Simulation summary

formula, symmetry, system, theory, remark, cell volume per atom [Å^3/atom], experiment
MgHg3STe3, Pmm2, -, PBEsol, -, 31.4, -
TaFeGa5, P4/mmm, -0.75% biaxial strain in the (001) plane, PBEsol, -, 14.9, -
cesium potassium sulfide (CsK₃S₂), P-4m2, -, SevenNet-0 (machine-learned potential), -, 37.7, -
cesium platinum fluoride (Cs₂PtF₆), Fm-3m, -, r2SCAN, -, 20.4, -
HfNb2Pd15Si3, Cmmm, +1.6% uniaxial strain along [010], r2SCAN, -, 15.5, -
C32H34N2O2S2, P-1, -, HSE06+D3(BJ), doubtful: the cell isn't fully relaxed, 9.1, "volume = 9.44 Å³/atom (173 K, diffraction)"
intermetallic Y₄PtGa₃, Imm2, at 2 GPa, HSE06, -, 23.0, -
ZrW2, P63/mmc, -, r2SCAN, -, 18.5, ZrW2 (Fd-3m): volume = 18.36 Å³/atom (diffraction)
calcium zinc oxide (Ca₃ZnO), Pm-3m, -1% biaxial strain parallel to (110), HISS, -, 22.3, -
intermetallic LaYAl₂, Amm2, -, PET-OMat-S (machine-learned potential), -, 26.7, -
intermetallic CoPd₄NiSn₂, Amm2, -, PBEsol, -, 14.7, -
Al4 Hg1 P4 Te1, R3m, -, MACE-MPA-0 (machine-learned potential), -, 23.0, -